{"compound": "tetragonal NiS", "space_group": "P4₂/mmc", "experiment": "NiS (millerite, R3m): density 5.5 g/cm³ (specific gravity)", "method": "GGA-PBEsol", "theoretical density [g/cc]": 4.934, "average nearest-neighbor distance [Å]": 2.170, "lattice parameter a [Å]": 3.275, "c-axis lattice parameter [Å]": 5.695, "mean Ni-site bond distance (CN = 4) [Å]": 2.170}
{"compound": "rock-salt RbI", "space_group": "Fm-3m", "experiment": "volume 49.47 Å³/atom (diffraction)", "method": "GGA-PBEsol", "volume [Å3/atom]": 48.6}
{"compound": "rock-salt ZnTe", "space_group": "Fm-3m", "method": "PET-OMAD-S (machine-learned potential)", "energy relative to zinc blende [meV atom⁻¹]": 234.4}
{"compound": "NaAs3", "space_group": "R-3m", "method": "LDA", "volume [Å3/atom]": 31.5}
{"compound": "rhombohedral VTiC", "space_group": "R3m", "method": "GGA-PBE", "DOS near EF (about ±0.2 eV) [states/eV per atom]": 0.883, "⟨vF⟩ [10⁵ m/s]": 2.661}
{"compound": "LaAgPb2", "space_group": "P4/nmm", "method": "GGA-PBEsol", "theoretical density [g/cc]": 10.29, "average nearest-neighbor distance [Å]": 3.131, "lattice parameter a [Å]": 4.674, "c-axis lattice parameter [Å]": 9.769, "mean first-shell distance ⟨R⟩ for the Pb site [Å]": 3.262}
{"compound": "L12 Sn₃La", "experiment": "volume 27.34 Å³/atom (diffraction)", "method": "PET-OMAD-S (machine-learned potential)", "volume [Å3/atom]": 26.6}
{"compound": "alpha-AlH₃", "experiment": "optical gap 3.72 eV (powder, UV-vis diffuse reflectance absorption edge)", "method": "HSE06@PBE", "calculated electronic band gap [eV]": 3.63}
{"compound": "cubic WMgCa₂O₆", "space_group": "Fm-3m", "method": "vdW-DF2", "calculated electronic band gap [eV]": 2.61}
{"compound": "zinc-blende CdSe", "space_group": "F-43m", "system": "(001) plane strained biaxially by +1%, remaining dimensions unchanged", "experiment": "CdSe (F-43m): electron mass 0.119 m_e (film, doped, 10.5 nm, 4.2 K, cyclotron resonance)", "method": "RPBE", "electron effective mass [m_e]": 0.06}
{"compound": "bct Sn", "space_group": "I4/mmm", "method": "WC", "product of resistivity and electron mean free path in the ab plane [10⁻¹⁶ Ω m²]": 5.994, "bulk resistivity × MFP, c direction [10⁻¹⁶ Ω m²]": 6.467}
{"compound": "wurtzite SiGe", "space_group": "P63mc", "system": "+3.6% biaxial strain in the (0001) plane, other dimensions held", "method": "SevenNet-l3i5 (machine-learned potential)", "E(ε) − E(0) [meV atom⁻¹]": 27.93, "direction-averaged in-plane stress σip (positive for tension) [GPa]": 5.131}
{"compound": "β-HgS", "experiment": "density 7.73 g/cm³ (cubic, black, 293 K), a = 5.852 Å (β)", "method": "GGA-PBEsol", "theoretical density [g/cc]": 7.583, "average nearest-neighbor distance [Å]": 2.548, "lattice parameter a [Å]": 5.885, "mean Hg-site bond distance (CN = 4) [Å]": 2.548}
{"compound": "Na2Se", "space_group": "Fm-3m", "system": "on the lattice of Na2S", "method": "mBJ", "electron effective mass [m_e]": 0.36}
{"compound": "rutile SnO2", "space_group": "P42/mnm", "system": "started as rutile", "experiment": "shear modulus 101.7 GPa, Young's modulus 263 GPa (298 K), C11 261.7 GPa (single crystal), C12 177 GPa (single crystal, ultrasonic pulse superposition), C13 155.5 GPa (cassiterite (rutile structure), 298 K), C33 449.6 GPa (single crystal)", "method": "PET-OMAD-S (machine-learned potential)", "modulus of rigidity (Hill average) [GPa]": 61.44, "Hill-averaged Young's modulus [GPa]": 165.7, "C11 [GPa]": 194.0, "C12 [GPa]": 178.6, "C13 [GPa]": 136.5, "C33 [GPa]": 387.4}
{"compound": "AuCu3-type In₃Y", "space_group": "Pm-3m", "system": "biaxially strained by -3% in the (001) plane", "experiment": "unstrained In3Y (Pm-3m): volume 24.33 Å³/atom (diffraction)", "method": "GGA-PBE", "volume [Å3/atom]": 24.0}